Calculated properties

DFT (PBEsol) run on HfGe2 (space group Cmcm), -0.75% biaxial strain in the (001) plane finished: atomic volume = 17.2 Å³/atom [experiment: unstrained HfGe2 (Cmcm): volume 18.03 Å³/atom (diffraction)]
vdW-DF run on Mg2SeTe (space group No. 122), external pressure of 4.5 GPa finished: atomic volume = 28.9 Å³/atom
DFT (PBEsol) run on ZrPbO4 (space group No. 119) finished: atomic volume = 15.2 Å³/atom
r2SCAN meta-GGA run on HfTi2Pt4Sb4 (space group No. 121) finished: atomic volume = 21.9 Å³/atom
OFR2 run on TiRh2Si (space group No. 69) finished: atomic volume = 13.5 Å³/atom
MACE-MPA-0 (machine-learned potential) run on CdCo2P2 (space group No. 139), +0.75% (100) biaxial strain finished: atomic volume = 13.6 Å³/atom
r²SCAN0+SOC run on Ga2AlB2N5 (space group R3m) finished: atomic volume = 8.8 Å³/atom
r2SCAN meta-GGA run on HfWCu (space group No. 129) finished: atomic volume = 16.2 Å³/atom
r2SCAN meta-GGA run on BeZn4S4Te (space group No. 160) finished: atomic volume = 20.2 Å³/atom
r2SCAN meta-GGA run on CaIrRuSn2 (space group No. 119) finished: atomic volume = 21.8 Å³/atom
HSE06 hybrid DFT run on Pd7Cd (space group No. 225) finished: atomic volume = 15.4 Å³/atom
PET-MAD-S 1.6 (machine-learned potential) run on Cs2Ag2ZnHgSe4 (space group No. 21) finished: atomic volume = 28.4 Å³/atom
r2SCAN meta-GGA run on In2AlGaN3As (space group No. 8) finished: atomic volume = 15.8 Å³/atom
r²SCAN+rVV10 run on Pd5Zn (space group No. 65) finished: atomic volume = 14.4 Å³/atom
MACE-MPA-0 (machine-learned potential) run on IrRh (space group No. 59) finished: atomic volume = 14.2 Å³/atom
r2SCAN meta-GGA run on NbW7 (space group P4/mmm) finished: atomic volume = 16.1 Å³/atom
DFT (PBEsol) run on PbSn3Te3Se (space group Amm2) finished: atomic volume = 30.4 Å³/atom
PET-MAD-S 1.6+D3(BJ) (machine-learned potential) run on Ca2SSe (space group No. 123) finished: atomic volume = 24.2 Å³/atom
DFT-LDA run on Hf3RuIn2 (space group P4/mmm) finished: atomic volume = 19.1 Å³/atom
r2SCAN meta-GGA run on V (space group Im-3m), +0.75% uniaxial strain along [111] finished: atomic volume = 13.3 Å³/atom [experiment: unstrained V (Im-3m): volume 13.94 Å³/atom (diffraction)]
r2SCAN meta-GGA run on BaSr (space group No. 221) finished: atomic volume = 60.6 Å³/atom
r2SCAN meta-GGA run on Sn2STe (space group No. 8) finished: atomic volume = 29.2 Å³/atom
rev-vdW-DF2 run on Cu2TeBr6 (space group No. 148), -1.2% [1-100] uniaxial strain finished: atomic volume = 28.4 Å³/atom
r2SCAN meta-GGA run on YCuSSe (space group No. 156) finished: atomic volume = 21.8 Å³/atom